DFT results

CsCl-type AuZn | PBEsol | compression modulus 142 GPa [measured: bulk modulus 138.4 GPa (single crystal, from measured elastic constants)]
ordered Mg₀.₅Zn₀.₅Ga₂O₄ (space group F-43m, cubic) | GFN1-xTB (tight binding) | compression modulus 97 GPa